DFT results

compound, symmetry, system, functional, remark, result, experiment
SnGeSb4Te8, C2/m, -0.8% biaxial strain in the (100) plane, PBE, -, D(E) averaged from about 0.4 eV below to about 0.4 eV above EF 0.433 states/eV per atom; elastic strain energy 0.750 meV per atom; mean in-plane normal stress in the tension-positive convention -0.455 GPa, -
ordered Ga0.75Al0.25As, "P-4m2, No. 115", -1% biaxial strain parallel to (001), GFN1-xTB (tight binding), -, elastic strain energy 1.219 meV per atom; mean in-plane normal stress in the tension-positive convention -0.852 GPa, -
NiSi, "Fm-3m, No. 225", -, PW91, -, D(E) averaged from about 0.2 eV below to about 0.2 eV above EF 0.587 states/eV per atom; mean Fermi speed 7.963 10⁵ m/s, -
GeCS4, "I-4, No. 82", -, PBEsol, -, calculated energy band gap 1.61 eV, -
MgO, "P4_2/mnm, No. 136", -, PBEsol, -, lowest ω_opt(Γ) (< 0 if imaginary) 103.5 1/cm; ⟨ε∞⟩ 2.946; zero-frequency electronic refractive index (directional average) 1.716; optical birefringence (extraordinary minus ordinary) -0.018, "MgO (periclase, Fm-3m): refractive index = 1.74 (visible light); MgO (phase not stated): electronic permittivity = 2.95 (square of refractive index, labelled sodium D line)"
In2AlP2As, "I-4m2, No. 119", -, PBE, doubtful: it includes the strain energy of another functional's geometry, ΔEf -0.35 eV atom⁻¹, -
2H-WSe2, P63/mmc, -1.2% biaxial strain in the (0001) plane, PBE+D3(BJ), -, lattice parameter a 3.238 Å; cell length c 12.83 Å; calculated density 9.741 g/cc; average distance from each atom to its closest neighbor 2.527 Å; shortest center-to-vertex distance in the Se coordination polyhedron 2.527 Å; distance from Se to its farthest first-shell neighbor 2.527 Å, "unstrained WSe2 (P63/mmc): a = 3.289, c = 12.988 Å; unstrained WSe2 (hexagonal, P63/mmc): density = 9 g/cm³"
RhCoAu2, "C2/m, No. 12", lattice fixed to that of RhCoPt2, PBEsol, -, D(E) averaged from about 0.2 eV below to about 0.2 eV above EF 1.184 states/eV per atom; mean Fermi speed 2.926 10⁵ m/s; degree of spin polarisation around EF -56.08 %; largest on-site spin moment 1.799 Bohr magnetons, -
ordered Zn0.5Cd0.5WO4, "P2, No. 3", [100] axis strained uniaxially by +0.8%, r²SCAN, -, average electron effective mass 1.96 m₀, -
CrTiCN, "Cm, No. 8", +3% biaxial strain parallel to (001), PBEsol, -, calculated energy band gap 0.00 eV, -
GeC3O8, C2, -, SevenNet-l3i5 (machine-learned potential), -, cell volume per atom 9.4 A^3/atom, -
L12 NiPt3, "Pm-3m, No. 221", -, WC, -, net magnetic moment μ 0.00 μB/atom, -
Y2Pd2Pb, "P4/mbm, No. 127", [001] axis strained uniaxially by -0.5%, r²SCAN, -, cell volume per atom 22.5 A^3/atom, unstrained Y2Pd2Pb (P4/mbm): volume = 21.95 Å³/atom (diffraction)
NaBaHfBiO6, P4/nmm, -, SevenNet-0 (machine-learned potential), -, cell volume per atom 14.8 A^3/atom, -
wurtzite InSb, -, +1% biaxial strain parallel to (11-20), LDA, -, lowest ω_opt(Γ) (< 0 if imaginary) 31.19 1/cm, -
ordered GaTe0.5Se0.5, "R3m, No. 160", -, PBE+D3(BJ), -, elastic constant C33 34.40 GPa; elastic constant C44 11.89 GPa, -
AgSbS2, R3m, -, PBEsol, -, harmonic mean of the directional hole effective masses 0.272 m₀, -
TaNb2P3, "I4/mmm, No. 139", 8 GPa, PBEsol, -, lattice parameter a 3.504 Å; cell length c 14.87 Å; calculated density 8.357 g/cc; average distance from each atom to its closest neighbor 2.461 Å; shortest center-to-vertex distance in the P coordination polyhedron 2.456 Å; distance from P to its farthest first-shell neighbor 2.519 Å, -
cubic GaSb, -, [111] axis strained uniaxially by +1.5%, LDA, doubtful: the gap is so narrow that the bands may be crossed or inverted, calculated energy band gap 0.04 eV, "unstrained GaSb (zincblende, F-43m): band gap = 0.67 eV (300 K)"
CsCl-type CoAl, -, -, r²SCAN, -, D(E) averaged from about 0.2 eV below to about 0.2 eV above EF 0.358 states/eV per atom; mean Fermi speed 3.265 10⁵ m/s, -
Ba3Y2S6, "I4/mmm, No. 139", -, PBEsol, without LO-TO splitting, highest optical phonon frequency at Γ 371 1/cm, -
ordered Cs0.5Rb0.5SnCl3, "P4/mmm, No. 123", -, PBE, -, cell volume per atom 35.9 A^3/atom, -
ZrNbN2, "P-6m2, No. 187", -0.5% biaxial strain parallel to (0001), PBEsol, -, lowest ω_opt(Γ) (< 0 if imaginary) 166.4 1/cm, -
AuGaSSe, -, "sheet, on the lattice of InGaSSe", r2SCAN+D3(BJ), doubtful, workfunction 5.27 eV, -